Calculated properties

| compound | space group | case | experimental value | method | remark | magnetization M [μ_B/atom] |
|---|---|---|---|---|---|---|
| Cr2P | Fm-3m | - | - | r²SCAN | - | 2.08 |
| rhombohedral VGeO2 | #166 | - | - | HSE06 | - | 0.49 |
| CoAgCu4 | Amm2 | 1 + 1 superlattice | - | r²SCAN | - | 0.29 |
| tetragonal AmOCl | #129 | - | - | HSE06 | - | 2.00 |
| cubic LiNi3 | #221 | - | - | GGA-PBEsol | - | 0.31 |
| tetragonal NiCrBaAs2 | #119 | - | - | GGA-PBEsol | - | 0.38 |
| hexagonal Rh3Ir3Pu2B4 | #191 | (2+2) SL | - | r²SCAN | doubtful: differences from other cells or methods may come from unequal k-meshes, smearings or other settings | 0.88 |
| tetragonal GaAlCo2Rh2Mn2 | #115 | (1+1) SL | - | HSE06 | - | 1.27 |
| hexagonal GaPt2V | #194 | - | - | WC | - | 0.10 |
| Gd2VAsO8 | Pmma | 2 + 2 superlattice | - | PBEsol+U | - | 1.17 |
| orthorhombic MnWO4 | #63 | - | - | GGA-PBEsol | not the ground state | 0.83 |
| VSnO4 | P-421m | 2 + 2 superlattice | - | HSE06 | - | 0.17 |
| Zr4CoRh | P4/mmm | 1 + 1 superlattice | - | LDA | - | 0.00 |
| hexagonal AgCeGe | #186 | - | - | r²SCAN | - | 0.33 |
| full-Heusler MnCo2Si | - | - | saturation moment per atom = 1.268 μB (L2_1 full Heusler, 4 K, neutron diffraction) | LDA | - | 1.25 |
| half-Heusler PdTmSb | - | - | - | GGA-PBEsol | - | 0.52 |